When 2H-YCuO2 (under an applied pressure of 10 GPa) is calculated with DFT (r2SCAN), the volume change is -6.770 %.
We ran hybrid DFT (HSE06) on TiRhCoZn in F-43m (under an applied pressure of 20 GPa) and found that its calculated energy gap is 0.00 eV.
We ran DFT (r2SCAN) on CaPdBi2O6 in R3 and found that its lowest zone-centre optic mode frequency (negative when imaginary) is 65.88 cm^-1, its average high-frequency dielectric constant is 6.761 and its directionally averaged long-wavelength refractive index is 2.600.
We ran DFT (r2SCAN) on InGa5N6 in P3m1 and found that its lowest zone-centre optic mode frequency (negative when imaginary) is 61.30 cm^-1.
We ran DFT (PBEsol) on zinc-blende BP in F-43m (+2% uniaxial deformation along [110]) and found that its lowest zone-centre optic mode frequency (negative when imaginary) is 785.5 cm^-1, its average high-frequency dielectric constant is 9.359 and its directionally averaged long-wavelength refractive index is 3.059. When unstrained BP (F-43m) is measured, the electronic permittivity is 7.8 (300 K) and the refractive index is 3.25 (at 589 nm).
We ran MVS on InAl2P3 in P3m1 (under an applied pressure of 2 GPa) and found that its calculated direct band gap is 3.068 eV.
When ordered BaGa0.5Al0.5 in R3m is calculated with hybrid DFT (HSE06), the lowest zone-centre optic mode frequency (negative when imaginary) is 53.72 cm^-1.
When NbRhSn in F-43m is calculated with WC, the cell volume per atom is 19.3 A^3/atom. Experimentally, it has a volume of 19.21 Å³/atom (diffraction).
When Tl2BiOF5 in I4mm is calculated with DFT (r2SCAN) (remark: doubtful: two programs disagree under PBEsol), the calculated energy gap is 2.19 eV.
When Sn5SiP6 in Cm is calculated with DFT (LDA), the calculated energy gap is 0.00 eV.
When Mg2Zn2S3Te in Amm2 is calculated with DFT (LDA), the cell volume per atom is 22.4 A^3/atom.
We ran DFT (r2SCAN) on Pt5SiP in P4/mmm and found that its density ρ is 16.46 g/cm^3, its mean nearest-neighbor separation is 2.523 Å, its lattice parameter a is 3.884 Å, its lattice parameter c is 6.919 Å and its mean first-shell distance at the Pt site is 2.731 Å.
We ran r2SCAN+rVV10 on C5H3ClN2O2 in P1 (at 4 GPa) and found that its calculated energy gap is 2.49 eV.
We ran r2SCAN-L on Zn3S2Te in I-4m2 and found that its cell volume per atom is 22.4 A^3/atom.
We ran HISS on NbW2C2N in Amm2 (remark: without LO-TO splitting) and found that its highest optical phonon frequency at Γ is 691 cm^-1.
When Co5Al4Pb in P4/mmm is calculated with DFT (LDA), the DOS near EF (about ±0.2 eV) is 0.584 states/eV per atom.
We ran rSCAN on SrCO3 in Imm2 (remark: doubtful: it includes the strain energy of another functional's geometry) and found that its ΔEf is -2.43 eV/atom. Measurements on SrCO3 (strontianite, Pnma) find a formation enthalpy of -1218 kJ/mol (298 K).
When Rb5CuSbAs in R3m is calculated with PET-MAD-S 1.6 (machine-learned potential), the ΔEf is -0.45 eV/atom.
When chalcopyrite MgGeAs2 is calculated with DFT (r2SCAN), the calculated energy gap is 1.22 eV.
We ran HSE12s on B2 FeSi (-2% (110) biaxial strain) and found that its calculated energy gap is 0.00 eV. In experiments on FeSi (cubic), the band gap is 0.06 eV (approximate, at or below 100 K; gap disappears on warming).
We ran hybrid DFT (HSE06) on Hf2SiN in Immm and found that its calculated energy gap is 0.00 eV.
We ran LDA (VWN) on MnIr3 in P4/mmm (remark: not the ground state) and found that its magnetic moment per atom is 0.00 μB/atom.
When MgLuNO in Pmma is calculated with DFT (r2SCAN), the me* is 0.31 m0.
We ran hybrid DFT (HSE06) on Ru2Cu2Co in Immm (remark: doubtful: it relaxed to a cell whose proportions differ from the given one's by over 8%) and found that its DOS near EF (about ±0.2 eV) is 0.320 states/eV per atom, its spin polarisation in the vicinity of the Fermi level is -25.58 % and its max. atomic spin moment ms is 2.291 Bohr magnetons.
When Lu4SnN2S in P-6m2 is calculated with PET-MAD-S 1.6 (machine-learned potential), the ΔEf is -1.70 eV/atom.
We ran DFT (r2SCAN) on In5N2PAs2 in R3m (+1.6% (0001) biaxial strain) and found that its cell volume per atom is 22.8 A^3/atom.
We ran hybrid DFT (HSE06) on Ga3AlN3As in P3m1 and found that its ΔEf is -0.34 eV/atom.
When ordered Nb0.5Ta0.5Al5 in P312 is calculated with DFT (r2SCAN), the cell volume per atom is 16.0 A^3/atom.
When SrNi2Si2N in I4/mmm (+2% uniaxial deformation along [100]) is calculated with hybrid DFT (HSE06), the cell volume per atom is 14.4 A^3/atom.
We ran DFT (r2SCAN) on ordered Ba0.25Sr0.5Ca0.25Se in Cmmm ((010) in-plane biaxial strain of +1.5%, no out-of-plane cell relaxation) and found that its lowest zone-centre optic mode frequency (negative when imaginary) is 64.77 cm^-1, its average high-frequency dielectric constant is 4.784 and its directionally averaged long-wavelength refractive index is 2.187.
We ran DFT (PBEsol) on ScW5 in Cmmm and found that its DOS near EF (about ±0.2 eV) is 0.626 states/eV per atom, its Hill-averaged shear modulus GH is 101.0 GPa, its polycrystalline Young's modulus (Hill) is 267.0 GPa, its VRH Poisson's ratio is 0.322, its isotropic aggregate VP is 4.816 km s⁻¹ and its aggregate shear-wave velocity VS is 2.468 km s⁻¹.
When RbSiH2 in C2 (+2% biaxial strain in the (100) plane) is calculated with DFT (PBEsol), the strain-induced change in total energy is 1.102 meV/atom and the avg. in-plane stress (+ = tension) is 0.378 GPa.